{"compound": "Tl3PS4", "space_group": "Pnma, #62", "method": "HSEsol", "a-axis lattice constant [Å]": 8.768, "unit-cell parameter b [Å]": 10.758, "unit cell dimension c [Å]": 8.985, "measured": "a = 8.733, b = 10.849, c = 8.959 Å (diffraction, on the paper's own axes)"}
{"compound": "wurtzite-derived ZnSiN2", "system": "geometry: r2SCAN", "method": "DD-RSH-CAM with spin-orbit coupling", "theoretical electronic band gap [eV]": 5.55}
{"compound": "α-BaZn2As2", "space_group": "Pnma, #62", "method": "PBEsol", "mean atomic volume [Å^3/atom]": 22.4, "measured": "volume = 23.19 Å³/atom (diffraction)"}
{"compound": "1T-TiSe2", "method": "optB86b-vdW", "remark": "the same as without the splitting, since it is a metal in optB86b-vdW", "highest Γ phonon frequency (with NAC) [cm-1]": 297}
{"compound": "B2 YIr", "space_group": "Pm-3m, #221", "method": "HSEsol", "m_spin(Ir) [Bohr magnetons]": 0.27}
{"compound": "chalcopyrite AgInSe2", "space_group": "I-42d", "method": "RPBE", "a-axis lattice constant [Å]": 6.300, "unit cell dimension c [Å]": 12.208, "measured": "a = 6.102, c = 11.69 Å (chalcopyrite, 298 K)"}
{"compound": "Pb4(BO3)2(SO4)", "space_group": "P21/c, #14", "method": "rVV10", "mean atomic volume [Å^3/atom]": 15.0, "measured": "volume = 14.55 Å³/atom (294 K, diffraction)"}
{"compound": "LiAlSi2O6", "space_group": "C2/c", "method": "LDA", "a-axis lattice constant [Å]": 9.436, "unit-cell parameter b [Å]": 8.299, "unit cell dimension c [Å]": 5.180, "∠(a, c) [degrees]": 110.54, "measured": "a = 5.22, b = 8.395, c = 9.099 Å (monoclinic pyroxene (alpha-spodumene), single crystal, 294 K, I2/a setting, single-crystal X-ray diffraction, on the paper's own axes)"}
{"compound": "NaBH4", "space_group": "P42/nmc", "method": "r2SCAN", "mean atomic volume [Å^3/atom]": 8.9}
{"compound": "iron pyrite (FeS2)", "method": "rev-vdW-DF2", "a-axis lattice constant [Å]": 5.387, "measured": "a = 5.418 Å (pyrite)"}
{"compound": "wakefieldite (CeVO4)", "method": "PBE+U", "formation energy [eV/atom]": -3.13}
{"compound": "RbSc(SeO3)2", "space_group": "P63mc, #186", "method": "LDA", "formation energy [eV/atom]": -2.02}